DFT results

## germanium disulfide (GeS2) in Pna21, orthorhombic, using the SiS2 cell parameters
DFT (PBEsol) results
static dielectric constant: 10

## Ag2In2GeO6 in C2/m, monoclinic
DFT (PBEsol) results
remark: doubtful
static dielectric constant: 9

## BaAlGaB2O7 in R3, rhombohedral, +2.4% strain applied along the [11-20] axis
r2SCAN meta-GGA results
static dielectric constant: 6

## pyrochlore cadmium pyrotantalate
r2SCAN+D3(BJ)-ATM results
static dielectric constant: 107

## TaIrSi in F-43m
DFT (PBEsol) results
static dielectric constant: 25

## Na2CN2 in C2/m
GAM results
static dielectric constant: 7

## zinc germanate (Zn2GeO4) in I-42m, tetragonal
DFT (PBEsol) results
static dielectric constant: 8
lab value: Zn2GeO4 (R-3): static permittivity = 7.02 (polycrystal, infrared dispersion analysis)

## LaLiOSe in P4/nmm, tetragonal
r2SCAN+D3(BJ) results
static dielectric constant: 16

## tetragonal silver gallium sulfide, +1.5% strain applied along the [001] axis
DFT-LDA results
remark: doubtful
static dielectric constant: 10
lab value: unstrained AgGaS2 (chalcopyrite, I-42d): static permittivity = 8.37

## ZnAl2GeN4 in Pm
DFT (PBEsol) results
static dielectric constant: 10

## Ca2HFCl2 in P-4m2, tetragonal
r2SCAN meta-GGA results
static dielectric constant: 10

## AgBiF4 in P4/mmm, tetragonal
DFT (PBEsol) results
remark: doubtful: two programs disagree under PBEsol
static dielectric constant: 26

## Cs2SiCl5Br in I4mm, on the lattice of Cs2GeCl5Br
DFT (PBEsol) results
static dielectric constant: 6

## SrK2SiS3Se in P1
r2SCAN meta-GGA results
static dielectric constant: 9

## Zn2SiGeN4 in Pc, monoclinic
r2SCAN meta-GGA results
static dielectric constant: 10

## LuHfSbO6 in P312, trigonal
r2SCAN meta-GGA results
static dielectric constant: 15

## Na2YBiO4 in P2/m, at 2.5 GPa
DFT (PBEsol) results
remark: doubtful: two programs disagree under PBEsol
static dielectric constant: 31

## CaBeSbH in P3m1, trigonal
DFT (PBEsol) results
static dielectric constant: 16

## Be2Zn2Se3S in Cm, monoclinic
r2SCAN+D3(BJ) results
static dielectric constant: 8

## ZnInAlS4 in I-4, tetragonal, (100) plane strained biaxially by -3%
r2SCAN meta-GGA results
static dielectric constant: 8

## Cu2Ga2SeS3 in C2
DFT (PBEsol) results
remark: doubtful
static dielectric constant: 12

## tin dioxide (SnO2) in I-4, tetragonal
r2SCAN meta-GGA results
static dielectric constant: 5
lab value: SnO2 (P42/mnm): static permittivity = 13 (298 K)

## Rb3ClI2 in P-3m1, trigonal
DFT (PBEsol) results
static dielectric constant: 5

## Cu4ZrS4 in I-42m, tetragonal, ε_biax = +1.6% in the (110) plane, all other strains zero
r2SCAN meta-GGA results
static dielectric constant: 10